First-principles data

In experiments on Mo (phase not stated), the band gap is 0 eV (a metal, no gap). With PBEsol, we obtain for fcc molybdenum a theoretical energy gap of 0.0 eV.
With rVV10, we obtain for CH6N3O4Re (P-1) (at 2 GPa) a strong optical absorption onset E_onset at 10 μm⁻¹ of 3.991 eV, a reflectance at 589 nm of 12.86 %, a RI at 589 nm of 2.118, an optical constant k at λ = 589 nm of 0.000, a RI at 193 nm of 1.843 and an optical constant k at λ = 193 nm of 1.079.
Calculations on Cd₂SeTe (P4/nmm) with r2SCAN+rVV10 yield a ΔHf of -0.5 eV atom⁻¹.
Calculations on FeCoNi₆ (Pmm2) with PBEsol (remark: doubtful) yield a density of states within about 0.2 eV of the Fermi energy of 1.123 states/eV per atom, a degree of spin polarisation around EF of -70.11 % and a largest local spin magnetic moment μ_spin of 2.733 Bohr magnetons.
Calculations on Ti₃C₂Si MAX phase (under biaxial strain of +2% in the (101̄0) plane) with HSEsol yield a density of states within about 0.4 eV of the Fermi energy of 0.252 states/eV per atom, an energy difference ΔE with respect to the unstrained lattice of 13.23 meV per atom and an average in-plane normal stress (+ tensile, − compressive) of 8.895 GPa.
Calculations on CoGaGe (P4/nmm) (+1.2% biaxial strain in the (001) plane) with PBEsol yield a lattice parameter along the a axis of 3.967 angstrom, a lattice parameter c of 5.420 angstrom, a theoretical density of 7.837 g/cc, an average nearest-neighbor distance of 2.455 angstrom, a shortest center-to-vertex distance in the Ge coordination polyhedron of 2.443 angstrom and a first-shell Ge bond distance (max.) of 2.941 angstrom.
With PET-OMAD-S+D3(BJ) (machine-learned potential), we obtain for Al2IBr (C2/m) a ΔHf of -0.5 eV atom⁻¹.
With r2SCAN, we obtain for InNi₇O₁₂ (Im3̄) a ΔHf of -1.1 eV atom⁻¹.
Calculations on TiVO₃ (Pm3̄m) with v2-sregTM (remark: not the ground state) yield a magnetic moment of 0.5 μ_B/atom.
Calculations on Li₂Ta₂Se₃S (P3m1) with r2SCAN yield an atomic volume of 18 Å³/atom.
Calculations on IrAuS₄ (P2/m) with RPA@r2SCAN yield a ΔHf of -0.4 eV atom⁻¹.
With HSE06, we obtain for Cs₂PbTe₂ (Ibam) (+2.4% (001) biaxial strain, out-of-plane dimension fixed) (remark: doubtful) an average electron effective mass of 1.19 m_e.
With r2SCAN, we obtain for InV₄NiSe₈ (F4̄3m) (remark: doubtful) a density of states within about 0.4 eV of the Fermi energy of 0.495 states/eV per atom, a degree of spin polarisation around EF of 96.98 % and a largest local spin magnetic moment μ_spin of 2.040 Bohr magnetons.
With vdW-DF-C09, we obtain for Zr4NbC4 (I4/m) a ΔHf of -0.9 eV atom⁻¹.
With HSE06, we obtain for InGaPAs (Pmm2) (-0.8% biaxial strain in the (001) plane) an atomic volume of 24 Å³/atom.
Calculations on ZrPt5Co2 (I4/mmm) (no spin) with r2SCAN yield a theoretical energy gap of 0.0 eV.
Calculations on InAl11O17 (P63/mmc) (+2% biaxial strain in the (10-10) plane, other dimensions held) with r2SCAN yield an average nearest-neighbor distance of 1.848 angstrom, a shortest center-to-vertex distance in the Al coordination polyhedron of 1.748 angstrom and a first-shell Al bond distance (max.) of 2.082 angstrom.
With MACE-MPA-0 (machine-learned potential), we obtain for LiZn₂SbSe₄ (I4̄2m) an atomic volume of 27 Å³/atom.
With rVV10, we obtain for C₄H₅F₃O₃ (P1̄) (pressure: 6 GPa) (remark: doubtful) a directionally averaged hole effective mass (harmonic mean) of 2.421 m_e.
With r2SCAN+D3(BJ), we obtain for SnTeSe4 (C2/m) a ΔHf of -0.2 eV atom⁻¹.
With PBEsol, we obtain for ZrCoCu₄ (F4̄3m) a theoretical energy gap of 0.0 eV.
Calculations on SbAlO₃ (R3m) with LDA yield an average electron effective mass of 0.42 m_e.
With BLYP, we obtain for NiCuPt (Imma) (pressure: 4.5 GPa) a density of states within about 0.2 eV of the Fermi energy of 1.200 states/eV per atom, a degree of spin polarisation around EF of -57.76 % and a largest local spin magnetic moment μ_spin of 0.450 Bohr magnetons.
With r2SCAN, we obtain for BaMnOsO₆ (P312) (two-up, one-down spin sequence) (remark: doubtful) an E − E(FM start) of -96.03 meV per Mn atom.
Calculations on Ca3FeNb2O9 (P-3m1) with PET-OMat-S (machine-learned potential) yield an atomic volume of 13 Å³/atom.
Calculations on Ta₃PdAu₂ (P4/mmm) with PBEsol yield a bulk modulus K of 220 GPa.
Calculations on La₂YScGa₄ (P4/mmm) with mTASK yield a density of states within about 0.2 eV of the Fermi energy of 0.464 states/eV per atom.
With r2SCAN, we obtain for AuCuO (Cmcm) a theoretical energy gap of 0.2 eV.
With SevenNet-0 (machine-learned potential), we obtain for KZnInCl₆ (P312) a modulus of rigidity (Hill average) of 6.20 GPa, a modulus of elasticity (Hill average) of 16.43 GPa, an elastic modulus C11 of 34.63 GPa, an elastic modulus C12 of 17.01 GPa, an elastic modulus C13 of 8.97 GPa and an elastic modulus C33 of 16.18 GPa.
Calculations on HfTiZr₄Sn₄ (P4/m) (lattice parameters set to HfTiZr₄Ga₄ values) with PBEsol yield a density of states within about 0.2 eV of the Fermi energy of 0.829 states/eV per atom.
Calculations on TiMo5NiPt (Pmm2) with SevenNet-0 (machine-learned potential) yield a modulus of rigidity (Hill average) of 66.81 GPa, a modulus of elasticity (Hill average) of 183.7 GPa, a νH of 0.374, a polycrystalline longitudinal sound velocity of 5.630 km/s, a transverse acoustic velocity vT in polycrystalline form of 2.523 km/s and a θD from the mean sound velocity of 340.2 K.
In the lab, Mg3BN3 (P63/mmc) shows a volume of 12.46 Å³/atom (diffraction). Calculations on magnesium boron nitride (P4/mmm) with PBEsol yield an atomic volume of 11 Å³/atom.